At the r²SCAN+D4 level, orthorhombic perovskite NaOsO3 shows a formation energy of -1.46 eV/atom. At the LDA level, tetragonal Cu2Sb (dicopper antimonide) (P4/nmm) shows a formation energy of 0.02 eV/atom. Measurements on Cu2Sb (P4/nmm) find a formation enthalpy of -12 kJ/mol (thermochemical compilation). According to rVV10, monoclinic WCl4 (tungsten tetrachloride) (C2/m) has a formation energy of -1.05 eV/atom. Experiment gives it a formation enthalpy of -443 kJ/mol (298 K). At the PBE+D3 level, Li2PbGeS4 (I-42m) shows a formation energy of -0.89 eV/atom. At the revPBE level, Ir3Ge7-type molybdenum antimonide shows a formation energy of 0.02 eV/atom. According to HSE06, corrected for spin-orbit coupling, monoclinic SbTeI (antimony telluroiodide) (C2/m) has a formation energy of -0.24 eV/atom. When it is measured, the formation enthalpy is -55.9 kJ/mol (at 298 K, by electromotive force measurements). According to PBEsol, orthorhombic Ca1 Mn2 O4 (Pbcm) has a formation energy of -2.13 eV/atom. According to r²SCAN0, monoclinic Mo2S3 (molybdenum sesquisulfide) (P21/m) has a formation energy of -0.82 eV/atom. Measurements on it find a formation enthalpy of -102 kcal/mol, or -0.8846 eV/atom (298 K). According to rev-vdW-DF2, cubic Ce1 Rh3 (Pm-3m) has a formation energy of -0.62 eV/atom. According to r²SCAN-L, α-thorium dicarbide has a formation energy of -0.41 eV/atom. Measurements on ThC2 (C2/c) find a formation enthalpy of -117.2 kJ/mol, or -0.4049 eV/atom (monoclinic, 298 K). At the r2SCAN level, Ba5In4Te4S7 (Imm2) shows a formation energy of -1.55 eV/atom. At the optB86b-vdW level, zinc-blende AlAs (F-43m) shows a formation energy of -0.52 eV/atom. Experiment gives it a formation enthalpy of -120 kJ/mol (298 K, thermochemical tables). At the PET-OMATPES (a learned potential that was trained on r²SCAN), at its own relaxed structure and not DFT's level, cotunnite-type PbBr2 (Pnma) shows a formation energy of -1.07 eV/atom. Measurements on it find a formation enthalpy of -278.7 kJ/mol, or -0.9628 eV/atom (standard enthalpy quoted from a thermochemical table). At the MS2 level, monoclinic zirconia shows a formation energy of -3.56 eV/atom. In experiments on ZrO2 (P21/c), the formation enthalpy is -1100 kJ/mol (monoclinic, 298 K). At the PET-OMATPES (a learned potential that was trained on r²SCAN), at its own relaxed structure and not DFT's level, cubic iron disulfide shows a formation energy of -0.50 eV/atom. Experimentally, FeS2 (Pa-3) has a formation enthalpy of -178.2 kJ/mol (pyrite, 298.15 K). According to r2SCAN, tetragonal Cu2 Sc1 (I4/mmm) has a formation energy of -0.24 eV/atom.